SiSn (space group F-43m), +0.75% biaxial strain in the (111) plane | rMS-RPBEl | volume 28.0 Å³/atom
hexagonal LiO (space group P63/mmc) | SCAN | computed smallest direct gap 3.043 eV; vs measured: optical gap 3.0 eV (powder, 295 K, UV/Vis diffuse reflectance)
Pb3SnTe4 (space group C2/m), -0.5% biaxial strain in the (001) plane | PBEsol | volume 32.6 Å³/atom
C10H12O8 (space group No. 2) | rVV10 (remark: doubtful: the cell isn't fully relaxed) | mean electron effective mass 5.13 m_e